Sn2KF5 (P-1) by r²SCAN+rVV10 -> mean atomic volume 18.1 A^3/atom
PdMgLa (P-62m) by r2SCAN -> mean atomic volume 24.0 A^3/atom
La3CuSnO7 (P63) by r2SCAN -> mean atomic volume 14.9 A^3/atom
BiTl3F6 (P-6) by r2SCAN -> mean atomic volume 19.3 A^3/atom
rhombohedral Bi2Te3 by r²SCAN+rVV10 -> mean atomic volume 35.1 A^3/atom; vs measured: volume 33.95 Å³/atom (diffraction)
ReTi2 (P-3m1) by r2SCAN -> mean atomic volume 15.6 A^3/atom
SnPb2GeS4 (Cm) by r2SCAN -> mean atomic volume 25.3 A^3/atom
PdCs2S2 (Immm) by r²SCAN+rVV10 -> mean atomic volume 28.5 A^3/atom
La2Sb3Te (P4mm) by r2SCAN -> mean atomic volume 31.5 A^3/atom
BiPdCa (F-43m) by r2SCAN -> mean atomic volume 25.6 A^3/atom
CdNa2S2 (P-3m1) by r2SCAN -> mean atomic volume 21.2 A^3/atom
Zn2RhNb (Fm-3m) by r2SCAN -> mean atomic volume 14.4 A^3/atom
Al2La3Si2 (Immm) by r2SCAN -> mean atomic volume 25.8 A^3/atom
Ga3InSeS3 (P3m1) by vdW-DF-cx -> mean atomic volume 23.4 A^3/atom
YSb2Te (P4/nmm) by r²SCAN+rVV10 -> mean atomic volume 28.8 A^3/atom
RhSrSi (P4/nmm) by r²SCAN+rVV10 -> mean atomic volume 24.3 A^3/atom
AgInSe2 (R-3m) by r2SCAN -> mean atomic volume 22.6 A^3/atom; vs measured: AgInSe2 (I-42d): volume 27.00 Å³/atom (diffraction)
IBrCl (P2_1/c) by rev-vdW-DF2 -> mean atomic volume 33.8 A^3/atom
antifluorite K2O by vdW-DF-cx -> mean atomic volume 21.5 A^3/atom; vs measured: volume 22.22 Å³/atom (diffraction)
K2S (Pnma) by r²SCAN+rVV10 -> mean atomic volume 29.8 A^3/atom; vs measured: K2S (Fm-3m): volume 33.65 Å³/atom (diffraction)
CuInSi2As4 (I-42m) by r2SCAN -> mean atomic volume 22.3 A^3/atom
Mn3SnTe4 (R-3m) by r²SCAN+rVV10 -> mean atomic volume 26.0 A^3/atom
ReWLu (Imma) by r2SCAN -> mean atomic volume 18.5 A^3/atom
ScHfOsAl (F-43m) by r2SCAN -> mean atomic volume 17.7 A^3/atom